{"formula": "CuCoRhTa", "sg": "F-43m", "xc": "PET-OMat-S (machine-learned potential)", "cell volume per atom [A^3/atom]": 13.6}
{"formula": "wurtzite MgTe", "sg": "P63mc", "xc": "LAK", "cell volume per atom [A^3/atom]": 34.7, "observed": "volume = 32.42 Å³/atom (diffraction)"}
{"formula": "Al2CuTi", "sg": "P4/mmm", "xc": "EAM (force field)", "remark": "doubtful: it relaxed to a cell whose proportions differ from the given one's by over 8%", "cell volume per atom [A^3/atom]": 15.8}
{"formula": "delta-Pd2Al3", "sg": "P-3m1", "case": "+2% biaxial strain in the (11-20) plane", "xc": "r2SCAN", "cell volume per atom [A^3/atom]": 16.3}
{"formula": "Al4GaP5", "sg": "Imm2", "xc": "r2SCAN", "cell volume per atom [A^3/atom]": 20.5}
{"formula": "Mo2V5", "sg": "I4/mmm", "case": "5 GPa", "xc": "r2SCAN", "cell volume per atom [A^3/atom]": 13.6}
{"formula": "MgZnO2", "sg": "R-3m", "xc": "MACE-MPA-0 (machine-learned potential)", "cell volume per atom [A^3/atom]": 9.9}
{"formula": "GaInNa2H4", "sg": "Amm2", "case": "+0.8% [001] uniaxial strain", "xc": "PBEsol", "cell volume per atom [A^3/atom]": 15.9}
{"formula": "L12 Tl3Y", "xc": "r2SCAN", "cell volume per atom [A^3/atom]": 26.5, "observed": "volume = 25.71 Å³/atom (diffraction)"}
{"formula": "Pb2Sn3SeTe4", "sg": "C2/m", "xc": "PBEsol", "cell volume per atom [A^3/atom]": 31.0}
{"formula": "Sc2AsTe", "sg": "P63/mmc", "case": "ε_biax = -2% in the (0001) plane", "xc": "r²SCAN+D3(BJ)-ATM", "cell volume per atom [A^3/atom]": 22.0}
{"formula": "Sr4Te2BrCl3", "sg": "Cm", "xc": "rVV10", "cell volume per atom [A^3/atom]": 33.0}
{"formula": "VLaO4", "sg": "I41/a", "xc": "PET-OMat-S+D3(BJ) (machine-learned potential)", "cell volume per atom [A^3/atom]": 13.5, "observed": "VLaO4 (P21/c): volume = 13.91 Å³/atom (diffraction)"}
{"formula": "GaIn3SeS3", "sg": "Pm", "case": "ε_biax = -1% in the (001) plane", "xc": "HSE06", "cell volume per atom [A^3/atom]": 25.3}
{"formula": "AuInPd2", "sg": "P4mm", "xc": "r²SCAN-L", "cell volume per atom [A^3/atom]": 17.5}
{"formula": "SrPt2GeAl", "sg": "I-4m2", "xc": "HSE03", "cell volume per atom [A^3/atom]": 20.0}
{"formula": "Mn2CaP2", "sg": "P-3m1", "xc": "SevenNet-l3i5 (machine-learned potential)", "cell volume per atom [A^3/atom]": 16.9}
{"formula": "SnSb2S2Te2", "sg": "R3m", "case": "+2.4% [1-100] uniaxial strain", "xc": "rVV10", "cell volume per atom [A^3/atom]": 29.8}
{"formula": "PdBaSi3", "sg": "I4mm", "xc": "PBEsol", "cell volume per atom [A^3/atom]": 19.3}
{"formula": "NbSe2I2", "sg": "C2/m", "xc": "rev-vdW-DF2", "cell volume per atom [A^3/atom]": 30.8}
{"formula": "AuKRbAs", "sg": "Ama2", "case": "3 GPa", "xc": "PET-OMAD-S (machine-learned potential)", "cell volume per atom [A^3/atom]": 27.0}
{"formula": "K2TeO4", "sg": "I-42m", "xc": "r2SCAN", "cell volume per atom [A^3/atom]": 26.1, "observed": "K2TeO4 (Pnma): volume = 18.52 Å³/atom (diffraction)"}
{"formula": "Hf3Si4C7", "sg": "R3m", "xc": "r2SCAN", "cell volume per atom [A^3/atom]": 12.7}
{"formula": "VTi3C2N2", "sg": "Cmmm", "xc": "MACE-MPA-0 (machine-learned potential)", "cell volume per atom [A^3/atom]": 9.5}